DFT results

| Compound | Symmetry | System | Theory | Calculated band-gap energy [eV] | lab value |
|---|---|---|---|---|---|
| wurtzite lithium chloride | - | - | r2SCAN | 6.57 | LiCl (NaCl structure, Fm-3m): band gap 9.3 eV |
| 4H-tin disulfide | - | sheet, 4 layers | PBE+D3 | 1.27 | bulk SnS2 (4-layer polytype, P63mc): band gap 2.22 eV (optical absorption) |
| YScInN$_{3}$(110) surface | I4mm, no. 107 | 9.4 Å film | LDA | 0.84 | - |
| YZnSiN$_{3}$ | Cc, no. 9 | - | PBE | 2.20 | - |
| AgAl(11-20) surface | R-3m, no. 166 | 4.4 Å film | PBE | 0.00 | - |
| iron | - | (111) film, about 12 Å thick, with Mn for the outermost Fe | PBEsol | 0.00 | - |
| ordered Ta$_{0.5}$Nb$_{0.5}$N(100) surface | Imm2, no. 44 | 5.9 Å film | r2SCAN | 0.00 | - |
| wurtzite zinc telluride(10-10) surface | - | 3.8 Å film | HSE06@PBE | 2.95 | ZnTe (P63mc): band gap 2.3 eV (nanostructure, micro-photoluminescence of single nanowires at room temperature) |
| HfZr$_{2}$CN$_{2}$(010) surface | Imm2, no. 44 | 4.6 Å film | LDA | 0.00 | - |
| Zr | - | (0001) film, about 13 Å thick, with Sc for the outermost Zr | PBEsol | 0.00 | - |
| Bi2Te2S | R-3m | sheet, 3 layers | PBE+D3(BJ) | 0.43 | bulk Bi2Te2S (R-3m): band gap 0.22 eV (polycrystal, from the Seebeck coefficient against temperature) |
| ordered Sn$_{0.5}$Ge$_{0.5}$O$_{2}$ | P2$_{1}$/c, no. 14 | - | PBE0 | 3.30 | - |